Al4Se3SCl4 (P3m1) by HSE06+D3 -> atomic volume 26.0 A^3/atom
Cd5SeTe4 (Imm2) by bond-order (force field) -> atomic volume 32.6 A^3/atom
ordered PbSn₄Se₀.₅S₀.₅Te₄ (Cmmm) by PBEsol -> atomic volume 30.2 A^3/atom
RhTeBr (P3m1) by r²SCAN+D3(BJ) -> atomic volume 25.1 A^3/atom
ordered CuNiZn₂Si₀.₅Ge₀.₅ (P2/m) by r²SCAN -> atomic volume 13.6 A^3/atom
LaYBC₂ (I4mm) by r²SCAN -> atomic volume 15.9 A^3/atom
Zr₂IrPtCu₂Al₂ (P-4m2) by SevenNet-0 (machine-learned potential) (remark: doubtful: it relaxed to a cell whose proportions differ from the given one's by over 8%) -> atomic volume 15.9 A^3/atom
K₃ZnH₅ (I4/mcm) by r²SCAN+D3(BJ) -> atomic volume 16.6 A^3/atom [experimental value: volume = 17.83 Å³/atom (diffraction)]
MgAuSb (F-43m) by PBEsol -> atomic volume 22.4 A^3/atom
In₂BiSbO₄ (P2/m) by SevenNet-0 (machine-learned potential) -> atomic volume 17.0 A^3/atom
Fe₆InGaB (P-6) by HSE06 -> atomic volume 13.0 A^3/atom
HfNbTi₂C₄ (P-1) by MACE-MPA-0 (machine-learned potential) -> atomic volume 11.1 A^3/atom